Computed values

PBEsol predicts that monoclinic Ru₃CoNi₄ [P2/m, No. 10] (+2.25% shear deformation between [001] and [010]) has a density of electronic states g(E) within roughly 0.2 eV on either side of the Fermi level of 1.461 states/eV per atom, a spin polarization near the Fermi level of -22.81 %, a largest atomic spin magnetic moment of 1.699 Bohr magnetons, a strain energy of 2.019 meV per atom and a shearing stress of 2.464 GPa. PET-OMat-S (machine-learned potential) predicts that trigonal Pb₃Ge₂Si [P3m1, No. 156] (at a pressure of 1 GPa) has a mean atomic volume of 32 Å³/atom. PBE+D3(BJ) gives tetragonal HgPbS₂ [P4/mmm, No. 123] (remark: doubtful: it includes the strain energy of another functional's geometry) a formation enthalpy of -0.4 eV per atom. PBEsol gives tetragonal Ba₃HfTi₂O₉ [P4/mmm, No. 123] a conduction-band effective mass of 0.63 m_e. PBEsol predicts that tetragonal TaSbV₂O₁₀ [P4, No. 75] (under biaxial strain of +1.6% in the (001) plane) has an εzz (z normal to the (001) plane) of -0.231 %. PBEsol predicts that hexagonal YbMg₂ [P6₃/mmc, No. 194] has a mean atomic volume of 27 Å³/atom. Measurements on it find a volume of 28.33 Å³/atom (diffraction). PBEsol predicts that hexagonal In₂GaAlO₆ [P6̄m2, No. 187] (under biaxial strain of +1% in the (0001) plane) has a mean atomic volume of 11 Å³/atom. PBEsol predicts that rhombohedral CoCu₄ [R3̄m, No. 166] has a formation enthalpy of 0.1 eV per atom. PBE gives orthorhombic HfWO₅ [Pmn2₁, No. 31] (remark: doubtful) a hole eff. mass (directional harmonic avg.) of 3.098 m_e. MACE-MPA-0 (machine-learned potential) gives a 2D sheet of Pd₅AlI₂ (+1.5% in-plane uniaxial strain perpendicular to the shortest lattice vector) (remark: without LO-TO splitting) an ω_max(Γ) of 245 cm^-1. PET-MAD-S 1.6 (machine-learned potential) gives rhombohedral Pb₃HgSe₄ [R3̄m, No. 166] a lowest optical-branch frequency at the BZ center (negative for an imaginary mode) of 32.91 cm^-1. PBE predicts that trigonal ZrSi₄C₅ [P3m1, No. 156] has a mean atomic volume of 12 Å³/atom.